We ran r2SCAN on LaZrNO2 (Pmma) (on the lattice of LaTiNO2) and found that its nearest-neighbor distance averaged over all atoms is 2.067 angstrom and its mean bond length between the Zr site and its 6 nearest neighbours is 1.991 angstrom. Experiment gives Ba2ZnS3 (Pnma) a band gap of 3.18 eV (powder, optical absorption spectrum). We ran evGW@r2SCAN on Ba2ZnS3 (Pnma) and found that its theoretical VBM–CBM gap is 3.6 eV. We ran r2SCAN on Pd2Pt2Ni7 (C2/m) (remark: doubtful: it includes the strain energy of another functional's geometry) and found that its formation energy from the elements is 0.0 eV per atom. When IrSi (P21/c) (+2.4% biaxial strain in the (001) plane) is calculated with r2SCAN, the theoretical VBM–CBM gap is 0.0 eV.